Formula, Symmetry, System, Method, Result, expt.
PbSiGe2, P-4m2, "Ga substituting for Pb, 12.5% Ga", DFT-PBE, lattice constant a 4.174 Å; lattice constant c 6.077 Å; mean distance from the doped site to its 4 nearest neighbours 2.501 Å; change in volume per atom -2.105 %, -
CdHgZn3S5, R3m, -, DFT-PBEsol, lattice constant a 3.910 Å; lattice constant c 48.66 Å; density 5.175 g/cm³; mean distance to the nearest neighbour 2.361 Å; shortest distance between two atoms 2.305 Å, -
Ni₃PtSi₄, No. 6, -, DFT-r2SCAN, lattice constant a 5.226 Å; lattice constant b 3.413 Å; lattice constant c 5.706 Å, -
cristobalite-like boron phosphate, -, -, DFT-r2SCAN, lattice constant a 4.354 Å; lattice constant c 6.661 Å, "a = 4.33 Å (powder, X-ray diffraction)"
AlAs₃GaIn, No. 156, "sulfur incorporated on the arsenic sublattice (S_As) (next to 1 Ga and 3 In), substituted fraction x = 1/12", DFT-PBEsol, lattice constant a 4.116 Å; lattice constant c 10.08 Å; mean distance from the doped site to its 4 nearest neighbours 2.571 Å; change in volume per atom 0.109 %, -
CHfSiTi, No. 6, "indium incorporated on the silicon sublattice (In_Si) (6-fold site), substituted fraction x = 1/8", DFT-PBEsol, lattice constant a 4.825 Å; lattice constant b 3.180 Å; lattice constant c 7.477 Å; mean distance from the doped site to its 6 nearest neighbours 2.704 Å; change in volume per atom 2.058 %, -
rock-salt rubidium chloride, -, -, DFT-PBEsol, lattice constant a 6.543 Å; density 2.867 g/cm³; mean distance to the nearest neighbour 3.272 Å; mean distance from Rb to its 6 nearest neighbours 3.272 Å, "a = 6.57 Å (NaCl structure), density 2.803 g/cm³ (rock-salt)"
beta-Si3N4, P63/m, "Se substituting for N (site 1 of 2), 1 in 16", DFT-PBEsol, lattice constant a 7.780 Å; lattice constant c 2.944 Å; mean distance from the doped site to its 3 nearest neighbours 2.289 Å; change in volume per atom 5.226 %, -
WReO6, Fm-3m, -, DFT-r2SCAN, lattice constant a 7.572 Å, -
antiperovskite BiCa₃N, No. 221, "tin incorporated on the bismuth sublattice (Sn_Bi), doped with 14.3% tin", DFT-PBEsol, lattice constant a 4.850 Å; mean distance from the doped site to its 12 nearest neighbours 3.400 Å; change in volume per atom -0.183 %, -
InAlSb2, P3m1, -, DFT-PBEsol, lattice constant a 4.470 Å; lattice constant c 7.363 Å; density 5.022 g/cm³; mean distance to the nearest neighbour 2.710 Å; shortest distance between two atoms 2.675 Å, -
aluminium sulphide, No. 9, -, DFT-r2SCAN, lattice constant a 11.29 Å; lattice constant b 6.472 Å; lattice constant c 7.036 Å, -
polydymite (trinickel tetrasulfide), -, "gallium incorporated on the nickel sublattice (Ga_Ni) (6-fold site), doped with 16.7% gallium", DFT-PBE, lattice constant a 9.587 Å; mean distance from the doped site to its 6 nearest neighbours 2.409 Å; change in volume per atom 4.156 %, -
AlN, Fm-3m, -, DFT-PBEsol, lattice constant a 4.055 Å; density 4.083 g/cm³; mean distance to the nearest neighbour 2.027 Å; mean distance from Al to its 6 nearest neighbours 2.027 Å, "a = 4.045 Å (powder); AlN (P63mc): density 3.3 g/cm³ (ceramic, AlN > 97%)"
Ti3CN2, C2/m, -, DFT-r2SCAN, lattice constant a 9.534 Å; lattice constant b 4.261 Å; lattice constant c 6.030 Å; density 5.251 g/cm³; mean distance to the nearest neighbour 2.116 Å; β of the conventional cell 108.5 °, -
GaInSe₂, No. 31, "lead incorporated on the indium sublattice (Pb_In), doped with 25% lead", DFT-PBEsol, lattice constant a 3.997 Å; lattice constant b 4.287 Å; lattice constant c 10.95 Å; mean distance from the doped site to its 4 nearest neighbours 2.878 Å; change in volume per atom -0.755 %, -